DFT results

PuIn (P4/mmm) | r2SCAN | magnetic moment per atom 2.93 μB/atom
Sc$_6$Se$_5$Si (010) surface (C2/m), t$_{film}$ = 5.7 Å | r2SCAN | electronic DOS in a window of about ±0.2 eV centered on the Fermi energy 0.430 states/eV per atom
BiO$_2$Zr$_2$ (I4/mmm) | SevenNet-l3i5 (machine-learned potential) | average volume per atom 17.1 Å3/atom
Al$_2$InN$_2$P (Cm), O-for-N substitution (site 3 of 4), 1 out of 12 | HSE06 | calculated largest eigenvalue gap in the neighborhood of the Fermi level 0.686 eV | calculated gap between the highest occupied and lowest unoccupied levels 0.000 eV
MgO$_6$Zn$_5$ (P2), neutral Zn vacancy (site 3 of 3), periodic cell with 24 atoms | r2SCAN | mean radial shift ⟨Δr⟩ of the defect's first neighbours (negative if inward) 0.260 Å | maximum host-atom displacement 0.274 Å
Ga$_3$NiSc$_3$Si$_2$ (P31m), neutral Ni-on-Si antisite, periodic cell with 27 atoms | PBEsol | electronic DOS in a window of about ±0.4 eV centered on the Fermi energy 0.407 states/eV per atom
Mg$_4$Pt$_2$Y (001) surface (P4$_2$/mnm), t$_{film}$ = 8.9 Å | r2SCAN (remark: doubtful) | electronic DOS in a window of about ±0.2 eV centered on the Fermi energy 0.487 states/eV per atom
O$_3$SnZr (R$\bar{3}$), 2D slab, 2 layers thick | rVV10 | hole conductivity effective mass (directional harmonic mean) 0.782 m_e
P4N6O (Pnnm), Ge substituting for P (next to 4 N), 1 in 16 | MS1 | cell spin magnetic moment 0.999 μB | maximum local spin moment 0.198 μB
CsI$_4$In$_2$Tl (P2/m), neutral In vacancy (site 1 of 2), periodic cell with 32 atoms | r²SCAN0 | calculated gap between the highest occupied and lowest unoccupied levels 0.000 eV | maximum local spin moment 0.092 μB
Bi$_2$HfMgNi$_2$ (Fdd2), neutral Hf-on-Bi antisite, periodic cell with 24 atoms | r2SCAN | mean radial shift ⟨Δr⟩ of the defect's first neighbours (negative if inward) -0.059 Å | maximum host-atom displacement 0.139 Å
RhRu$_5$, (100)-oriented film, ~12 Å thick ({10-11} of the parent hexagonal lattice), outermost Ru replaced by Ni | HISS | electronic DOS in a window of about ±0.2 eV centered on the Fermi energy 0.789 states/eV per atom
anticotunnite caesium sulfide (001) surface, t$_{film}$ = 15.4 Å | r2SCAN | calculated minimum direct band gap 2.198 eV
Ag$_2$GaGeInO$_6$ (C2) | revTPSS | CBM effective mass 0.38 m_e
As$_3$La$_2$Pd$_4$Te (C222), Sn-for-As substitution (5-fold site), 1 out of 9 | r2SCAN | ΔE$_{sub}$ 0.29 eV
BeMgSe$_2$ (110) surface (I$\bar{4}$2d), t$_{film}$ = 4.0 Å | LDA | valence band maximum below the vacuum level 6.47 eV
CaCuBi (P-62m), (10-10) surface, 6.2 Å film | PBEsol (remark: doubtful) | work function Φ 2.85 eV
gallium(II) iodide (C2) | PBEsol | average volume per atom 38.7 Å3/atom; vs lab value: GaI2 (R3c): volume 39.97 Å³/atom (diffraction)
GaHPRb (11$\bar{2}$0) surface (P3m1), t$_{film}$ = 7.9 Å | LDA | electron affinity (EA) 2.22 eV
As$_2$Ba$_3$Be$_3$H$_3$P (R3) | r2SCAN | average volume per atom 18.2 Å3/atom
Mg$_2$PdSn$_2$ (001) surface (I4$_1$/amd), t$_{film}$ = 9.8 Å | HISS | calculated energy band gap 0.00 eV
Ag$_4$Al$_5$ (100) surface (P$\bar{1}$), t$_{film}$ = 8.1 Å | PBEsol | surface energy γ 1.13 J m-2
Co$_3$Ti (0001) surface (P6$_3$/mmc), t$_{film}$ = 18.5 Å | PBEsol | ⟨d$_{NN}$⟩ 2.460 Å | height difference between the highest and lowest nuclei in the film 16.40 Å | shortest nearest-neighbor distance 2.422 Å
AgHg$_2$InSe$_4$ (Ama2) | MS0 | calculated energy band gap 0.00 eV
Sc2BiSbTe6, Br substituting for Te (site 1 of 6) in a sheet, 1 in 12 | r2SCAN | lattice parameter along the a axis 4.275 Å | lattice constant b 7.308 Å | z$_{max}$ − z$_{min}$ of the atomic positions 7.268 Å | ⟨d⟩ from the doped site to its 3 NNs 2.850 Å | areal strain based on area per atom -0.719 %
GeNi$_2$Sr (R$\bar{3}$m) | PBEsol | Debye temperature from elastic constants 301.7 K
CuSc$_3$Si$_2$Zn$_3$ (10$\bar{1}$0) surface (P$\bar{6}$2m), t$_{film}$ = 5.5 Å | r²SCAN+D3(BJ) | electronic DOS in a window of about ±0.2 eV centered on the Fermi energy 0.566 states/eV per atom
ordered In$_{0.8}$Al$_{0.2}$P$_{0.2}$Sb$_{0.8}$ (R3m), neutral P-on-In antisite (site 2 of 4), relative to the pure elements, supercell of 30 atoms | LDA (remark: doubtful: it includes the strain energy of another functional's geometry) | E$_f$ 2.28 eV
CoMn$_5$ (10$\bar{1}$0) surface (P$\bar{6}$2m), t$_{film}$ = 3.7 Å | PBEsol+DMFT | largest persistent d-electron local moment in the paramagnet 2.949 μB | largest instantaneous d-shell magnetic moment 3.281 μB
C$_2$Nb$_5$ (P$\bar{1}$) | HSE06 | electronic DOS in a window of about ±0.4 eV centered on the Fermi energy 0.452 states/eV per atom
ScRhPtIn (I-4m2), (100) surface, 12.8 Å film | HSE06 (remark: doubtful: it includes the strain energy of another functional's geometry) | surface energy γ 1.60 J m-2
CrO$_4$Pd (110) surface (I4$_1$md), t$_{film}$ = 6.7 Å | r2SCAN | valence band maximum below the vacuum level 6.54 eV